Simulation summary

O2Si in Cc
functional: WC
cell volume per atom: 14.1 Å³/atom
experiment: volume = 14.74 Å³/atom (diffraction)

Pd2Sn2Y in I4/mmm, on the lattice of YPd2Ge2
functional: r2SCAN
mean nearest-neighbor separation: 2.632 Å
mean Sn-site bond distance (CN = 5): 2.482 Å